First-principles data

| compound | space group | method | remark | result | experiment |
|---|---|---|---|---|---|
| Bi2WO6 | Aea2 | DFT-r2SCAN | - | density 9.23 g/cm^3; cohesive energy E<sub>c</sub> 5.13 eV per atom | Bi2WO6 (Pca21): density 9.5 g/cm³ |
| chalcopyrite GaAs<sub>0.5</sub>P<sub>0.5</sub> | I-42d | DFT-r2SCAN | - | calculated E<sub>P</sub> at the smallest direct gap 17.56 eV; calculated absorption onset relative to the band gap 0.07 eV | - |
| ordered ZnBr<sub>3.5</sub>Cl<sub>0.5</sub> | C2/c | r2SCAN, of the electrons alone, at long wavelengths | - | optical anisotropy Δn 1.007; refractive index 2.102 | - |
| BeCo<sub>2</sub>YSi | P4/mmm | DFT-r2SCAN | - | mean atomic volume 13.9 A^3/atom | - |
| CaZrF6 | P-1 | DFT-r2SCAN | without LO-TO splitting | highest Γ-point phonon frequency 590 cm^-1 | CaZrF6 (Fm-3m): highest zone-centre phonon 637 cm⁻¹ (powder, 295 K, micro-Raman) |
| Bi<sub>2</sub>BaLi<sub>2</sub>S<sub>2</sub> | R-3m | HSE06 with spin-orbit coupling | - | E<sub>g</sub> (HSE06+SOC) 0.49 eV; topologically nontrivial band gap calculated with HSE06 0.49 eV | - |
| rock-salt CdS | Fm-3m | DFT-r2SCAN | - | density 5.92 g/cm^3; formation energy with respect to competing phases 80 meV atom⁻¹; cohesive energy E<sub>c</sub> 2.74 eV per atom | CdS (P63mc): cohesive energy 538 kJ/mol, or 2.79 eV per atom (heats of formation); CdS (wurtzite, zincblende): density 4.82 g/cm³ (300 K) |
| HfTaSe4 | P2/m | optB86b-vdW | - | density 8.08 g/cm^3; formation energy with respect to competing phases 34 meV atom⁻¹; DOS at E<sub>F</sub> 0.34 per eV per atom | - |